Calculated properties

* CuZnO2 (space group P3m1): r2SCAN (remark: doubtful) cell volume per atom 11.6 Å³ per atom
* Ge3Hf3N8 (space group P-6), -3% equibiaxial strain in (0001): r2SCAN cell volume per atom 14.0 Å³ per atom
* Au2ZnGeS4 (space group I-42m): WC cell volume per atom 21.2 Å³ per atom
* La3YO6 (space group Cm): BLYP+D3(BJ)-ATM cell volume per atom 15.8 Å³ per atom
* KMg7 (space group P-6m2): PBEsol cell volume per atom 26.0 Å³ per atom
* ordered PbSi1.5Ge2.5 (space group R3m): PBE cell volume per atom 26.1 Å³ per atom
* VNbO4 (space group Cmmm), -0.5% biaxial strain in the (100) plane: PBE cell volume per atom 11.1 Å³ per atom
* Cs2AgTaS4 (space group Fddd), +1% uniaxial strain parallel to [001]: MACE-MPA-0 (machine-learned potential) cell volume per atom 34.7 Å³ per atom [expt.: unstrained Cs2AgTaS4 (Fddd): volume = 32.40 Å³/atom (diffraction)]
* LuAgSe2 (space group P212121), +1.2% uniaxial strain parallel to [100]: PET-OMat-S (machine-learned potential) cell volume per atom 24.3 Å³ per atom
* HfZr2S6 (space group P-3m1), -4.5% biaxial strain in the (0001) plane: LDA cell volume per atom 18.6 Å³ per atom
* TiPtPd2Si4 (space group Pm), -3% uniaxial strain parallel to [010]: PBEsol cell volume per atom 14.8 Å³ per atom
* β-tridymite SiO2 (space group P63/mmc): Tersoff (force field) cell volume per atom 18.2 Å³ per atom [expt.: volume = 15.23 Å³/atom (diffraction)]
* TaNbC (space group P2/m): PBE cell volume per atom 14.1 Å³ per atom
* MgZn5O6 (space group Cm), +1.2% uniaxial strain along [100]: MACE-MPA-0+D3(BJ) (machine-learned potential) cell volume per atom 12.1 Å³ per atom
* VMoO5 (space group I4mm), external pressure of 5 GPa: optB88-vdW cell volume per atom 16.0 Å³ per atom [expt.: VMoO5 (P4/n) at ambient pressure: volume = 13.30 Å³/atom (diffraction)]
* ordered Ta0.25Nb0.75S2 (space group P2/m): PBEsol cell volume per atom 18.9 Å³ per atom